Calculated properties

Crystal  Symmetry  Functional  Remark  Bulk modulus [GPa]  observed
BaGeSb  P-6m2  PBEsol  -  39  -
Rb3Br2Cl  Cmcm  SevenNet-l3i5 (machine-learned potential)  -  12  -
CaNbNO2  P4mm  MACE-MPA-0 (machine-learned potential)  -  101  -
intermetallic Ta3W4Mo  Pmm2  EAM (force field)  -  238  -
Ag5Cu  P4/mmm  EAM (force field)  -  110  -
Pb2HgO2I2  C2/m  rVV10  -  36  -
selenium(IV) oxide  P212121  PBEsol  -  18  -
intermetallic V4Mn5Os  Cmmm  PET-OMat-S (machine-learned potential)  -  188  -
intermetallic Ti3W5  I-4m2  PET-OMAD-S (machine-learned potential)  -  211  -
BaNiZn  P-6m2  PET-OMat-S (machine-learned potential)  -  42  -
KNaLi2Be4P4  C2/m  PBEsol  -  52  -
SnHfO3 (tin hafnium oxide)  R3m  MACE-MPA-0 (machine-learned potential)  -  125  -
intermetallic Li7Zn  Fm-3m  PBEsol  -  18  -
beta-lead(II) fluoride  -  r²SCAN  -  78  bulk modulus 63 GPa (cubic, 296 K, adiabatic)
wolframite-type ScNbO4  P2/c  r²SCAN  -  180  -
LaCuSnS3 (lanthanum copper tin sulfide)  P21/m  r²SCAN  doubtful: it relaxed to a cell whose proportions differ from the given one's by over 8%  36  -
Ba2BO3Cl  P-3m1  HISS+SOC  -  54  -
intermetallic Pt4InSn7  P-43m  PBEsol  -  108  -
MgCdZnTe3 (magnesium cadmium zinc telluride)  P1  MACE-MPA-0+D3(BJ) (machine-learned potential)  -  44  -
Ga2AlP2As  Cm  PBEsol  -  80  -
Sr4Mn4Sn3Ge (strontium manganese tin germanide)  I4mm  PBEsol  not the ground state  41  -
Ca2MgS3 (calcium magnesium sulfide)  P-3m1  PET-MAD-S 1.6 (machine-learned potential)  -  66  -
GaAl3Sb3As  Pm  LDA  -  60  -
trisodium vanadate  P-43m  PET-OMat-S (machine-learned potential)  -  48  -
Sr2MnO3 (strontium manganese oxide)  Immm  PBEsol  -  101  -
MgScPtRh  F-43m  PET-MAD-S 1.6 (machine-learned potential)  -  127  -
Ga2S3  Imm2  PBEsol  -  36  Ga2S3 (Cc): bulk modulus 49 GPa (powder, high-pressure X-ray diffraction data of Lai et al.)
intermetallic TiAg2  P6/mmm  PET-OMat-S (machine-learned potential)  -  106  -
Ta2NbW3  Cmmm  PBEsol  -  258  -
In6PSb5  P3m1  PET-MAD-S 1.6 (machine-learned potential)  -  46  -
intermetallic TiGa2Al  I-4m2  SevenNet-l3i5 (machine-learned potential)  -  110  -
Nb4AlC2P  P-6m2  PBEsol  -  203  -